MnAu2 [I4/mmm], (001) surface, 8.6 Å film by PBEsol -> work function φ 4.9 eV
(11-20) Pb2CGe surface [#160], 4.9 Å thick layer by r2SCAN+SOC -> work function φ 4.2 eV
(101) AuZr4P surface [#124], 8.3 Å thick layer by PBEsol -> work function φ 3.6 eV
carbon [#166], 2D sheet, 3-layer-thick film by r2SCAN+rVV10 -> work function φ 4.3 eV; vs experiment: C (graphene, P63/mmc): work function = 4.6 eV (monolayer)
ZrPbS2F2, neutral Pb_Zr in a sheet, 24 atoms per supercell by PBEsol (remark: doubtful) -> work function φ 7.0 eV
(0001) hexagonal close-packed palladium surface, 9.1 Å thick layer by PW91 -> work function φ 5.2 eV; vs experiment: Pd (Fm-3m): work function = 4.98 eV
(10-10) hexagonal close-packed ruthenium surface, 18.8 Å thick layer by PBE -> work function φ 4.8 eV; vs experiment: work function = 4.6 eV (single crystal, (10-10) face, recommended from several methods)
(001) 3C-silver surface, 6.1 Å thick layer by PBE -> work function φ 4.3 eV; vs experiment: work function = 4.64 eV (fcc, single crystal, (001) face)
(001) α-cristobalite silica surface, 21.1 Å thick layer by AM05 (remark: doubtful) -> work function φ 8.1 eV; vs experiment: SiO2 (phase not stated): work function = 5 eV
Sb2SeTe2, Br substituting for Se in a sheet, under +0.75% of biaxial strain in its plane, 14.3% Br by PBEsol (remark: doubtful) -> work function φ 4.6 eV
(110) ordered W0.2Mo0.8 surface [#87], 4.9 Å thick layer by LDA -> work function φ 4.2 eV
orthorhombic NiGe [Pnma], (010) surface, 6.9 Å film by LDA -> work function φ 4.9 eV
(111) nickel surface [#225], 6.1 Å thick layer by r2SCAN (remark: doubtful) -> work function φ 4.8 eV; vs experiment: work function = 5.35 eV (fcc, single crystal, (111) face, photoemission)
SnPb2SiCGe3 [Amm2], (010) surface, 12.4 Å film by PBE -> work function φ 4.4 eV
3R-tantalum disulfide [#160], 2D sheet, 2-layer-thick film by PBE -> work function φ 6.0 eV; vs experiment: TaS2 (P63/mmc): work function = 5.6 eV
arsenic [#64], 2D sheet, 3-layer-thick film by rev-vdW-DF2 -> work function φ 4.5 eV; vs experiment: As (R-3m): work function = 4.79 eV (photoelectric)
(001) δ-hafnium nitride surface, 9.0 Å thick layer by RPBE -> work function φ 2.0 eV; vs experiment: HfN (Fm-3m): work function = 3.7 eV
ZrLaBr2 [#160], 2D sheet, 2-layer-thick film by vdW-DF-C09 (remark: doubtful) -> work function φ 4.2 eV
(010) MoVLi2O4 surface [#12], 4.1 Å thick layer by PBEsol -> work function φ 3.1 eV
(001) chromium monosilicide surface [#198], 9.1 Å thick layer by r2SCAN (remark: doubtful) -> work function φ 4.4 eV; vs experiment: CrSi (P213): work function = 3.47 eV (298 K)
(010) ordered W0.5Mo0.5GeSi surface [#38], 4.6 Å thick layer by revPBE -> work function φ 4.3 eV
RhAuPb4 [I422], (100) surface, 10.4 Å film by PBE -> work function φ 3.6 eV
Ag2In [R3m], (11-20) surface, 9.1 Å film by r2SCAN -> work function φ 4.1 eV
(110) ordered W0.5Mo0.5Si2 surface [#67], 3.9 Å thick layer by r2SCAN -> work function φ 5.0 eV
niobium diselenide [#194], 2D sheet, 4-layer-thick film by optB88-vdW -> work function φ 5.7 eV; vs experiment: NbSe2 (P63/mmc): work function = 5.9 eV
NbSSe [#6], 2D sheet, number of layers: 1 by r2SCAN -> work function φ 5.9 eV
AlIr, (110) slab, approx. thickness 11 Å, W instead of the outermost Al by PBE -> work function φ 4.9 eV
(111) fluorite-type cobalt disilicide surface, 9.3 Å thick layer by PBE -> work function φ 5.2 eV; vs experiment: CoSi2 (Fm-3m): work function = 4.77 eV (photoemission in ultrahigh vacuum)
SnCuO2 [#99], 2D sheet, number of layers: 1 by PBE+D3(BJ) -> work function φ 5.1 eV
ordered Hf0.75Ti0.25Se2, Cl_Se (site 1 of 4) in a sheet, substitution level 1/24 by PBE -> work function φ 5.1 eV
(010) WTa surface [#65], 9.2 Å thick layer by WC -> work function φ 4.8 eV
HfTi2N3 [P-3m1], (10-10) surface, 10.6 Å film by PBEsol -> work function φ 4.1 eV